LaAgSb2 (P4/nmm) (at 2 GPa) was studied in PBEsol (remark: without LO-TO splitting), where its highest zone-center phonon frequency equals 169 cm-1. Measurements on LaAgSb2 (P4/nmm) at ambient pressure find a highest zone-centre phonon of 151 cm⁻¹ (single crystal, 295 K, Raman).
hcp tin was studied in PBEsol (remark: without LO-TO splitting), where its highest zone-center phonon frequency equals 109 cm-1. In experiments on Sn (β-Sn, I41/amd), the highest zone-centre phonon is 126.6 cm⁻¹ (Γ5 mode, zero-pressure value of fit to pressure data, Raman spectroscopy).
löllingite-type ruthenium diarsenide was studied in PBEsol (remark: without LO-TO splitting), where its highest zone-center phonon frequency equals 306 cm-1.
Within PET-OMAD-S (machine-learned potential), rock-salt NbC (Fm-3m) (remark: without LO-TO splitting) is found to have a highest zone-center phonon frequency of 517 cm-1. As measured, it has a zone-centre TO phonon of 17 THz (zone-centre optical mode, TO and LO not distinguished).